- Rh₈Cu (I4/mmm), at 8 GPa: vdW-DF2 mean atomic volume 14.6 A^3/atom
- Rh2AgGe (Fm-3m): DFT (PBEsol) mean atomic volume 14.4 A^3/atom
- Mg3Nb2O8 (C2/m): DFT (PBEsol) mean atomic volume 11.7 A^3/atom
- B8 AlAs: MACE-MPA-0 (machine-learned potential) mean atomic volume 18.6 A^3/atom [experiment: AlAs (F-43m): volume = 22.67 Å³/atom (diffraction)]
- NbMoSeTe₃ (P-6m2): r²SCAN+rVV10 mean atomic volume 25.1 A^3/atom
- Hf2W7 (P-3m1): r2SCAN meta-GGA mean atomic volume 16.8 A^3/atom
- Ag₄Si₃ (I4mm): BEEF-vdW mean atomic volume 17.2 A^3/atom
- Al3Mo5 (Imm2): DFT (PBEsol) mean atomic volume 15.0 A^3/atom
- YPd2Al3 (P6/mmm): DFT (PBEsol) mean atomic volume 17.2 A^3/atom
- CoAl2Sn2 (C2/m): r2SCAN meta-GGA mean atomic volume 18.9 A^3/atom
- SrNiCuAu (Pm), +0.5% biaxial strain in the (100) plane: DFT-LDA mean atomic volume 19.7 A^3/atom
- Nb6AlAu (Pm-3): DFT (PBEsol) mean atomic volume 17.2 A^3/atom
- Zr3TiNb2Ge4 (Amm2): PET-OMat-S (machine-learned potential) mean atomic volume 18.2 A^3/atom
- Mg₂Zn₄Se₅Te (Cm): HSE06 hybrid DFT mean atomic volume 25.1 A^3/atom
- HfTeSe₄ (C2/m): DFT-LDA mean atomic volume 24.6 A^3/atom
- CaTcF₆ (R-3): PET-MAD-S 1.6 (machine-learned potential) mean atomic volume 18.3 A^3/atom
- W₂Ru₄IrPt (C2), C2 order: PET-MAD-S 1.6 (machine-learned potential) mean atomic volume 14.2 A^3/atom
- CoPt₂Cu (P4/mmm): PET-OMat-S (machine-learned potential) mean atomic volume 13.7 A^3/atom
- Cu₈Al₃ (C2/m): DFT (PBEsol) mean atomic volume 12.1 A^3/atom
- C₄₀H₆₀N₂O₆ (P-1), at 1 GPa: rVV10 mean atomic volume 7.4 A^3/atom [experiment: C40H60N2O6 (P-1) at ambient pressure: volume = 8.25 Å³/atom (120 K, diffraction)]
- Nb₄O₅ (P4₂/nmc), -2.4% biaxial strain in the (110) plane: r2SCAN meta-GGA mean atomic volume 11.5 A^3/atom [experiment: unstrained Nb4O5 (P42/nmc): volume = 11.83 Å³/atom (diffraction)]
- SnMoSSe₃ (Pm): BEEF-vdW mean atomic volume 25.9 A^3/atom
- NiPtBi₃ (P2₁/m), at 2 GPa: HSE06 hybrid DFT mean atomic volume 22.5 A^3/atom
- MnCo2Sn (Fm-3m), +1% uniaxial strain along [110]: PET-OMat-S (machine-learned potential) mean atomic volume 13.5 A^3/atom [experiment: unstrained MnCo2Sn (Fm-3m): volume = 13.57 Å³/atom (diffraction)]
- ZnTiO₃ (R32): DFT (PBEsol) mean atomic volume 10.3 A^3/atom
- Ti₃C (Pnma): DFT (PBEsol) mean atomic volume 13.0 A^3/atom
- GeH4 (I-43m): DFT-LDA mean atomic volume 11.7 A^3/atom
- PbBiSe2F (P4/nmm): WC mean atomic volume 24.4 A^3/atom
- CaAgTeF (P4/nmm), -1% uniaxial strain along [001]: r2SCAN meta-GGA mean atomic volume 20.8 A^3/atom
- Pd3Sn (Fm-3m): BEEF-vdW mean atomic volume 16.9 A^3/atom [experiment: Pd3Sn (Pm-3m): volume = 15.71 Å³/atom (diffraction)]
- NiIn₄ (Im-3m): PET-OMat-S (machine-learned potential) mean atomic volume 23.7 A^3/atom
- spinel ZnGa₂O₄ (Fd-3m), +0.8% uniaxial strain along [001]: DFT (PBEsol) mean atomic volume 10.4 A^3/atom